First-principles data

compound	space group	method	mean atomic volume [Å3/atom]	expt.
Th2CoGe2	C2/m	r2SCAN	22.5	-
GaAlGeO5	Pnma	HSE06	10.3	-
KAlSe2	I4/mcm, tetragonal	r2SCAN	26.2	-
Bi4GeSe7	P-3m1	r2SCAN+D4	28.2	-
TiSiO4	Pnma	r2SCAN	22.7	-
Ni3Pt	P2/m	r2SCAN	11.9	-
Na2LiSi2B6	P-3m1	r2SCAN+rVV10	13.0	-
Lu7Pd6	Pmm2	r2SCAN+rVV10	20.7	-
Ga6Te5Se	Cmc21, orthorhombic	r2SCAN+rVV10	29.4	-
MgNi3N	Pm-3m, cubic	r2SCAN	10.8	-
RbBa2O(PO4)	I4/mcm, tetragonal	r2SCAN	17.1	-
MoIrB	Pnma, orthorhombic	r2SCAN	11.9	-
LuWN3	P21/m	r2SCAN	14.9	-
FeNi6Si	Fm-3m, cubic	r2SCAN	10.7	-
gamma′-vanadium(V) oxide	-	r2SCAN	13.8	V2O5 (Pmmn): volume 12.65 Å³/atom (diffraction)
Ba2Zn(BO3)2	C2/m, monoclinic	r2SCAN	13.0	Ba2Zn(BO3)2 (Pca21): volume 15.12 Å³/atom (diffraction)
ordered CsLiSe0.5S0.5	P21/m, monoclinic	HSE06	31.9	-
SrPtHg3Te	Cmcm	r2SCAN	27.4	-
ordered Mg0.75Zn0.25Sc2Se4	P2/m, monoclinic	r2SCAN+rVV10	22.7	-
DyRuSi2	Pbcm, orthorhombic	r2SCAN	17.5	-
NaMg2Al2PTe4	P21, monoclinic	r2SCAN	30.4	-
Hf12Os9Au5	Cmmm, orthorhombic	r2SCAN	17.5	-
BaLa2SnOS	P4/nmm, tetragonal	PBEsol	28.0	-
Y2ScPd3	Cmcm, orthorhombic	r2SCAN	21.0	-